DFT results

## cubic Zr2NiAg (Fm-3m)
SCAN results
computed E_gap: 0.0 eV

## tetragonal RhNiCu (P4mm)
BEEF-vdW results
magnetic moment per atom: 0.4 Bohr magnetons per atom

## orthorhombic SnS2 (Pna21)
PET-OMAD-S+D3(BJ) (machine-learned potential) results
remark: doubtful: it relaxed to a cell whose proportions differ from the given one's by over 8%
directionally averaged lattice thermal conductivity κL at 300 K: 0.851 W/mK
orientation-averaged phonon thermal conductivity at 300 K for isotopically pure material: 0.857 W/mK
experiment: SnS2 (P-3m1): thermal conductivity 3.45 W/(m K) (nanostructure, 16 nm, in the basal plane, 295 K, microfabricated thermoelectric measurement platform)

## tetragonal LaSnN (P4/nmm)
r2SCAN meta-GGA results
calculated density: 5.811 g/cm³
mean distance to the closest neighbouring atom: 2.619 angstrom
lattice parameter a: 4.192 angstrom
unit-cell edge length c: 8.832 angstrom
avg. NN distance at the N site (4 neighbors): 2.371 angstrom

## tetragonal Au2ZnGeTe4 (I-4)
PET-OMat-S (machine-learned potential) results
elastic stiffness c44: 24.10 GPa
Poisson's ratio from the Hill-averaged bulk and shear moduli: 0.325
longitudinal sound speed in the polycrystalline material: 3.118 km/s
S-wave velocity of the polycrystalline material: 1.587 km/s
Debye temperature from elastic constants: 168.6 K

## monoclinic K2ThSnSeS3 (Pm)
rev-vdW-DF2 results
volume per atom: 29 A^3/atom

## hexagonal NaBrF2 (P63/mmc), at 16 GPa
GW (G₀W₀@r²SCAN) results
computed smallest direct gap: 4.313 eV

## tetragonal HgZn4Te5 (I-4m2), sheared by +3.6% between the [100] and [001] axes
r²SCAN+SOC results
E(ε) − E(0): 3.575 meV per atom
shear stress τ: 1.067 GPa

## trigonal InAl5AsSb5 (P3m1), at 3 GPa
DFT (PBEsol) results
volume per atom: 28 A^3/atom

## rhombohedral La2PtSe (R-3m)
r2SCAN meta-GGA results
DOS within ~0.2 eV of EF: 0.623 states/eV per atom
ħω_p (directional average): 2.351 eV
in-plane Drude plasma frequency: 2.671 eV
bare c-axis plasma frequency ωp,c: 1.520 eV
direction-averaged ρλ: 36.71 10⁻¹⁶ Ω m²
ab-plane ρ × λ: 28.68 10⁻¹⁶ Ω m²

## orthorhombic SrCaMn4Ge4 (Cmmm)
DFT (PBEsol) results
DOS within ~0.2 eV of EF: 0.527 states/eV per atom
spin polarisation of the electronic states near the Fermi level: -34.27 %
largest on-site spin moment: 2.174 μB

## LuBrI2 (P21/m)
rVV10 results
remark: without LO-TO splitting
top zone-centre optical mode: 156 cm⁻¹

## monoclinic Sn2Bi2Te2S3 (Cm)
DFT (PBEsol) results
volume per atom: 29 A^3/atom

## SrAuSb (P-6m2)
MS-PBEl results
enthalpy of formation: -0.9 eV/atom

## orthorhombic GaAlAsSb (Pmc21), +0.5% biaxial strain parallel to (100)
r2SCAN meta-GGA results
lowest zone-center optical phonon frequency (negative if imaginary): 54.53 cm⁻¹

## chalcostibite CuSbS2 (Pnma), +1% uniaxial strain along [001], other dimensions held
DD-RSH-CAM results
computed E_gap: 1.7 eV
experiment: CuSbS2 (Pnma): optical gap 1.5 eV (surface oxidised to antimony oxide, optical measurements)

## cubic FeGaGe (F-43m)
SCAN results
enthalpy of formation: 0.2 eV/atom

## monoclinic Sr3Ca3GeO8 (C2/m), +1.5% biaxial strain parallel to (001)
SG4 results
computed smallest direct gap: 2.195 eV

## monoclinic MgV2O6 (C2/m), -2.4% strain applied along the [100] axis
r2SCAN meta-GGA results
remark: doubtful: a label or description may not fit the structure that was computed
E(ε) − E(0): 0.726 meV per atom
uniaxial stress σ (positive in tension): -1.009 GPa

## tetragonal Ta3ZrW2 (P4/mmm), +1% strain applied along the [001] axis
DFT (PBEsol) results
DOS within ~0.2 eV of EF: 0.961 states/eV per atom
E(ε) − E(0): 1.002 meV per atom
uniaxial stress σ (positive in tension): 2.032 GPa

## monoclinic Ga4AsP3 (Cm)
DFT-LDA results
computed E_gap: 1.0 eV
experiment: GaP0.75As0.25 (alloy, F-43m): band gap 2.12 eV (300 K, indirect, single-crystal epitaxial film, optical measurement)

## tetragonal AgHg2GaSe4 (I-42m)
HSE06 hybrid DFT results
hole eff. mass (directional harmonic avg.): 0.173 mₑ

## AlBiO4 (Cmcm)
HSE06 hybrid DFT results
volume per atom: 12 A^3/atom

## Cd7Se2Te5 (C2/m)
r2SCAN meta-GGA results
remark: doubtful: it includes the strain energy of another functional's geometry
enthalpy of formation: -0.5 eV/atom